First-principles data

DFT-HSE06 gives CrB-type YGe [No. 63] a density of states within about 0.2 eV of the Fermi energy of 0.392 states/eV per atom, a mean Fermi velocity ⟨v_F⟩ of 5.751 10⁵ m/s, a Hill shear modulus of 60.77 GPa, a Young's modulus E in the Hill approximation of 147.0 GPa, a Poisson's ratio (Voigt–Reuss–Hill average) of 0.210 and a longitudinal wave speed c_L in a polycrystal of 5.285 km/s. DFT-PBEsol predicts that Sc4ZrZn5 [No. 123] has a density of states within about 0.2 eV of the Fermi energy of 0.934 states/eV per atom, a Hill shear modulus of 46.22 GPa, a Young's modulus E in the Hill approximation of 118.3 GPa, an elastic tensor component C11 of 120.4 GPa, an elastic tensor component C12 of 74.18 GPa and an elastic tensor component C13 of 74.07 GPa. DFT (LDA) gives La2PdCuO6 [No. 148] (+3% equibiaxial strain in (0001)) a density of states within about 0.2 eV of the Fermi energy of 0.574 states/eV per atom. DFT-PBEsol gives Co3Ni4 [No. 146] (+4.5% [1-100]/[0001] shear strain) a density of states within about 0.2 eV of the Fermi energy of 1.133 states/eV per atom, a spin polarisation in the vicinity of the Fermi level of -71.36 %, a maximum local spin moment of 1.635 Bohr magnetons, a ΔE vs. the undeformed cell of 7.022 meV atom⁻¹ and a shear stress τ of 4.807 GPa. HISS gives CdLaAu2Zn2 [No. 12] (in the MgLaAu2Zn2 lattice) a density of states within about 0.2 eV of the Fermi energy of 0.419 states/eV per atom. DFT-r2SCAN gives Cr2GaN [No. 166] a density of states within about 0.2 eV of the Fermi energy of 0.339 states/eV per atom, a mean Fermi velocity ⟨v_F⟩ of 4.091 10⁵ m/s, a spin polarisation in the vicinity of the Fermi level of 3.65 %, a maximum local spin moment of 2.571 Bohr magnetons and an energy difference ΔE with respect to the P63/mmc phase of 11.95 meV atom⁻¹. As measured, Cr2GaN (P63/mmc) has an ordered moment of 1.56 μB (for Cr, 6 K, neutron powder diffraction). DFT-r2SCAN predicts that Ti2Ir3CuSi4 [No. 115] (in the Zr2Ir3CuSi4 lattice) has a density of states within about 0.2 eV of the Fermi energy of 0.499 states/eV per atom. DFT (LDA) gives YPt3B2 [No. 191] a density of states within about 0.2 eV of the Fermi energy of 0.575 states/eV per atom. DFT-r2SCAN predicts that Ir8Ni [I4/mmm] (+2% biaxial strain in the (110) plane) has a density of states within about 0.2 eV of the Fermi energy of 1.119 states/eV per atom, a ΔE vs. the undeformed cell of 19.25 meV atom⁻¹ and an avg. in-plane stress (+ = tension) of 10.66 GPa. MS1 gives CeIrSn3 [I4mm] (on the lattice of CeIrGe3) a density of states within about 0.2 eV of the Fermi energy of 0.864 states/eV per atom, a spin polarisation in the vicinity of the Fermi level of 63.49 % and a maximum local spin moment of 0.816 Bohr magnetons. DFT-PBEsol gives MnNi2Al4 [No. 166] a density of states within about 0.2 eV of the Fermi energy of 0.643 states/eV per atom, a spin polarisation in the vicinity of the Fermi level of -65.28 %, a maximum local spin moment of 1.897 Bohr magnetons and an atomic orbital magnetic moment (most magnetic element) of 0.029 Bohr magnetons. DFT-PBEsol gives Hf3Zr3PdSb2 [No. 189] (+1.5% equibiaxial strain in (0001)) a density of states within about 0.2 eV of the Fermi energy of 0.568 states/eV per atom and an avg. in-plane stress (+ = tension) of 3.402 GPa. DFT-HSE06 predicts that molybdenum(III) oxide [No. 167] (under uniaxial strain of +2% in the [11-20] direction) has a density of states within about 0.2 eV of the Fermi energy of 0.097 states/eV per atom. DFT-PBEsol gives ordered HgSnSe0.5Te1.5 [No. 12] a density of states within about 0.2 eV of the Fermi energy of 0.368 states/eV per atom. DFT-HSE06 predicts that Zr2NbMo3 [R-3m] has a density of states within about 0.2 eV of the Fermi energy of 0.490 states/eV per atom, a Hill shear modulus of 66.20 GPa, a Young's modulus E in the Hill approximation of 178.2 GPa, an elastic tensor component C11 of 292.6 GPa, an elastic tensor component C12 of 153.8 GPa and an elastic tensor component C13 of 137.3 GPa. LDA (VWN) predicts that Ag2Te2Se [C2/m] (-4.5% biaxial strain in the (001) plane) has a density of states within about 0.2 eV of the Fermi energy of 0.482 states/eV per atom. DFT-PBEsol predicts that Ta2Sn [No. 194] has a density of states within about 0.2 eV of the Fermi energy of 0.804 states/eV per atom. DFT-PBEsol gives Ag5Au2 [No. 12] a density of states within about 0.2 eV of the Fermi energy of 0.270 states/eV per atom. DFT-r2SCAN predicts that CaIrO3-type iron(III) oxide (+2.4% (010) biaxial strain, out-of-plane dimension fixed) has a density of states within about 0.2 eV of the Fermi energy of 0.157 states/eV per atom, a spin polarisation in the vicinity of the Fermi level of 76.95 %, a maximum local spin moment of 4.134 Bohr magnetons, a ΔE vs. the undeformed cell of 13.05 meV atom⁻¹ and an avg. in-plane stress (+ = tension) of 9.460 GPa. Measurements on unstrained Fe2O3 (α, corundum, R-3c) find an ordered moment of 5 μB (for Fe, approximate, neutron diffraction). BEEF-vdW gives Heusler ScPt2Al a density of states within about 0.2 eV of the Fermi energy of 0.461 states/eV per atom and a mean Fermi velocity ⟨v_F⟩ of 7.088 10⁵ m/s. HSE12s predicts that Rh5Pt [No. 189] (in the Pd5Pt lattice) has a density of states within about 0.2 eV of the Fermi energy of 1.041 states/eV per atom. revTPSS gives Ti3MoAl2 [No. 164] a density of states within about 0.2 eV of the Fermi energy of 0.440 states/eV per atom. DFT-r2SCAN predicts that CaLiGa3 [I-4m2] (on the lattice of CaZnGa3) has a density of states within about 0.2 eV of the Fermi energy of 0.323 states/eV per atom, a Hill shear modulus of 38.95 GPa, a Young's modulus E in the Hill approximation of 94.99 GPa, an elastic tensor component C11 of 110.7 GPa, an elastic tensor component C12 of 17.50 GPa and an elastic tensor component C13 of 36.14 GPa. DFT-HSE06 gives TaTiCo3Al3 [Pmm2] (remark: doubtful: the cells may be in different spin or electronic states, so their differences needn't come from the stated change) a density of states within about 0.2 eV of the Fermi energy of 0.390 states/eV per atom.